Computed values

## HfSSe in R3m, rhombohedral
GGA-PBE results
remark: doubtful: differences from other cells or methods may come from unequal k-meshes, smearings or other settings
elastic modulus C44: 23.54 GPa

## La2PtZn in P4/mmm, tetragonal
PET-OMat-S (machine-learned potential) results
elastic modulus C44: 9.69 GPa
νH: 0.386
longitudinal wave speed cL in a polycrystal: 2.994 km/s
polycrystalline transverse sound velocity: 1.290 km/s
Debye temperature from elastic constants: 146.7 K

## CoPtSi4 in R-3m
PET-OMat-S (machine-learned potential) results
elastic modulus C44: 31.23 GPa
νH: 0.374
longitudinal wave speed cL in a polycrystal: 5.453 km/s
polycrystalline transverse sound velocity: 2.445 km/s
Debye temperature from elastic constants: 336.6 K

## luzonite-type Ga0.75In0.25N
GGA-PBEsol results
elastic modulus C44: 125.3 GPa
νH: 0.282
Vickers hardness (empirical model): 13.22 GPa
longitudinal wave speed cL in a polycrystal: 6.709 km/s
polycrystalline transverse sound velocity: 3.698 km/s
Debye temperature from elastic constants: 531.2 K

## In4NP3 in R3m, rhombohedral
PET-MAD-S 1.6 (machine-learned potential) results
elastic modulus C44: 28.97 GPa

## Ba2ZrPbO6 in P4/mmm, tetragonal
SevenNet-l3i5+D3(BJ) (machine-learned potential) results
elastic modulus C44: 66.99 GPa

## MgY4ScOs2 in R-3m, rhombohedral
PET-OMat-S (machine-learned potential) results
elastic modulus C44: 14.56 GPa
νH: 0.401
longitudinal wave speed cL in a polycrystal: 3.673 km/s
polycrystalline transverse sound velocity: 1.496 km/s
Debye temperature from elastic constants: 178.7 K

## wurtzite cadmium sulfide in P63mc, hexagonal
Stillinger-Weber (force field) results
elastic modulus C44: 39.02 GPa
expt.: C44 = 14.7 GPa (hexagonal, single crystal, 293 K, ultrasonic)

## CuCdSe2 in R3m, rhombohedral
PET-OMat-S (machine-learned potential) results
elastic modulus C44: 9.37 GPa
νH: 0.405
longitudinal wave speed cL in a polycrystal: 3.443 km/s
polycrystalline transverse sound velocity: 1.377 km/s
Debye temperature from elastic constants: 159.2 K

## platinum (Pt) in Fm-3m, cubic
GGA-PBEsol results
elastic modulus C44: 74.63 GPa
νH: 0.397
longitudinal wave speed cL in a polycrystal: 4.180 km/s
polycrystalline transverse sound velocity: 1.730 km/s
Debye temperature from elastic constants: 236.2 K
expt.: C44 = 76.5 GPa (fcc), Poisson's ratio = 0.38 (fcc, commercial purity), longitudinal speed of sound = 3.96 km/s (298 K), transverse speed of sound = 1730 m/s (293 K), Debye temperature = 225 K (fcc, 298 K)

## BaCaZr2O6 in P4/mmm, tetragonal
SevenNet-l3i5 (machine-learned potential) results
elastic modulus C44: 44.72 GPa
νH: 0.297
longitudinal wave speed cL in a polycrystal: 6.973 km/s
polycrystalline transverse sound velocity: 3.744 km/s
Debye temperature from elastic constants: 505.8 K

## Hf2TaNbN4 in P3m1, trigonal, ordered, space group P3m1, 10% unlike pairs
PET-MAD-S 1.6 (machine-learned potential) results
elastic modulus C44: 169.3 GPa
highest Γ-point phonon frequency of the simulation cell: 662.1 cm-1
energy measured from that of the P3m1 ordering with an unlike-pair fraction of 20%: 4.366 meV per atom
νH: 0.203
longitudinal wave speed cL in a polycrystal: 6.141 km/s
polycrystalline transverse sound velocity: 3.748 km/s

## CaCdHg6S8 in P-42m
MACE-MPA-0 (machine-learned potential) results
elastic modulus C44: 17.97 GPa
νH: 0.377
longitudinal wave speed cL in a polycrystal: 3.223 km/s
polycrystalline transverse sound velocity: 1.431 km/s
Debye temperature from elastic constants: 159.2 K

## CoCuAl in I4mm
PET-OMat-S (machine-learned potential) results
elastic modulus C44: 113.7 GPa
νH: 0.307
longitudinal wave speed cL in a polycrystal: 5.914 km/s
polycrystalline transverse sound velocity: 3.121 km/s
Debye temperature from elastic constants: 454.4 K

## boron arsenide (BAs) in P63mc, hexagonal, keeping the BP lattice
MACE-MPA-0+D3(BJ) (machine-learned potential) results
elastic modulus C44: 69.13 GPa

## In2NP in P-4m2, tetragonal
revPBE results
elastic modulus C44: 43.59 GPa

## Li2VNbO6 in R-3
PET-OMAD-S (machine-learned potential) results
elastic modulus C44: 102.6 GPa
νH: 0.225
longitudinal wave speed cL in a polycrystal: 7.979 km/s
polycrystalline transverse sound velocity: 4.755 km/s
Debye temperature from elastic constants: 732.2 K

## fcc palladium
GGA-PBEsol results
elastic modulus C44: 78.19 GPa
νH: 0.381
longitudinal wave speed cL in a polycrystal: 4.799 km/s
polycrystalline transverse sound velocity: 2.103 km/s
Debye temperature from elastic constants: 289.3 K
expt.: C44 = 71.7 GPa (at room temperature, on a single crystal), Poisson's ratio = 0.39 (296 K, annealed), longitudinal speed of sound = 4540 m/s (fcc, 293 K), transverse speed of sound = 1900 m/s (fcc), Debye temperature = 275 K

## ordered Cd0.5Zn0.5S in P3m1, trigonal
Stillinger-Weber (force field) results
elastic modulus C44: 31.82 GPa

## Ga2Al4SbAs5 in P3m1, trigonal
PET-OMat-S (machine-learned potential) results
elastic modulus C44: 30.35 GPa
νH: 0.255
Vickers hardness (empirical model): 5.339 GPa
longitudinal wave speed cL in a polycrystal: 5.082 km/s
polycrystalline transverse sound velocity: 2.913 km/s
Debye temperature from elastic constants: 330.8 K

## ordered ZnSe0.5Te0.5 in R3m, rhombohedral
Stillinger-Weber (force field) results
elastic modulus C44: 28.31 GPa
νH: 0.316
longitudinal wave speed cL in a polycrystal: 4.724 km/s
polycrystalline transverse sound velocity: 2.448 km/s
Debye temperature from elastic constants: 276.7 K

## Ta2NbCN2 in P3m1, trigonal
SevenNet-l3i5 (machine-learned potential) results
elastic modulus C44: 135.1 GPa
νH: 0.289
longitudinal wave speed cL in a polycrystal: 6.633 km/s
polycrystalline transverse sound velocity: 3.610 km/s
Debye temperature from elastic constants: 535.9 K

## D022 niobium trialuminide
PET-MAD-S 1.6 (machine-learned potential) results
elastic modulus C44: 99.75 GPa
νH: 0.191
longitudinal wave speed cL in a polycrystal: 7.366 km/s
polycrystalline transverse sound velocity: 4.551 km/s
Debye temperature from elastic constants: 596.1 K

## CdPbSe2 in P4/mmm, tetragonal
PET-OMat-S (machine-learned potential) results
elastic modulus C44: 16.90 GPa